Cu-Fe-Pt-Ni compound CuFePt3Ni3 (#115) by RPBE → density of states N(E) averaged over approximately E_F ± 0.2 eV 0.826 states/eV per atom, spin polarization around the Fermi energy -40.45 %, maximum local spin moment 3.103 μ_B
niobium tungsten molybdenum sulfide NbWMoS6, isolated sheet by GGA-PBE → density of states N(E) averaged over approximately E_F ± 0.2 eV 0.352 states/eV per atom
AuCuIn2Sn6 (C2) by r²SCAN (remark: doubtful) → density of states N(E) averaged over approximately E_F ± 0.2 eV 0.370 states/eV per atom
lithium germanide Li3Ge (#225), on the lattice of Li3Pb by GGA-PBE → density of states N(E) averaged over approximately E_F ± 0.2 eV 0.415 states/eV per atom, average v_F 6.457 10⁵ m/s, G_H 12.35 GPa, aggregate Young's modulus Y (VRH) 27.67 GPa, c11 18.21 GPa, c12 9.10 GPa
CdI2-type platinum diselenide by DFT-LDA → density of states N(E) averaged over approximately E_F ± 0.2 eV 0.250 states/eV per atom, average v_F 4.941 10⁵ m/s
rhombohedral antimony (#166) by GGA-PBE (remark: doubtful) → density of states N(E) averaged over approximately E_F ± 0.2 eV 0.071 states/eV per atom
TiCrCN (P4/mmm) by LAK (remark: not the ground state) → density of states N(E) averaged over approximately E_F ± 0.2 eV 0.099 states/eV per atom, spin polarization around the Fermi energy 16.92 %, maximum local spin moment 2.708 μ_B
Ge2Ga2Se5 (P-3m1) by rev-vdW-DF2 → density of states N(E) averaged over approximately E_F ± 0.2 eV 0.182 states/eV per atom
vanadium hafnium niobium carbide VHf2NbC4 (#47) by DFT-LDA → density of states N(E) averaged over approximately E_F ± 0.2 eV 0.401 states/eV per atom
HfSeTe (P3m1), -1.5% uniaxial strain along [1-100] by GGA-PBE → density of states N(E) averaged over approximately E_F ± 0.2 eV 0.219 states/eV per atom, average v_F 4.407 10⁵ m/s
B2 rhodium aluminide (#221) by r²SCAN → density of states N(E) averaged over approximately E_F ± 0.2 eV 0.242 states/eV per atom, average v_F 6.126 10⁵ m/s, melting point 2692 K [expt.: melting point 2333 K (phase-diagram study by thermal analysis)]
Mg-Tl-Cd compound Mg2TlCd (#216) by MS2 → density of states N(E) averaged over approximately E_F ± 0.2 eV 0.449 states/eV per atom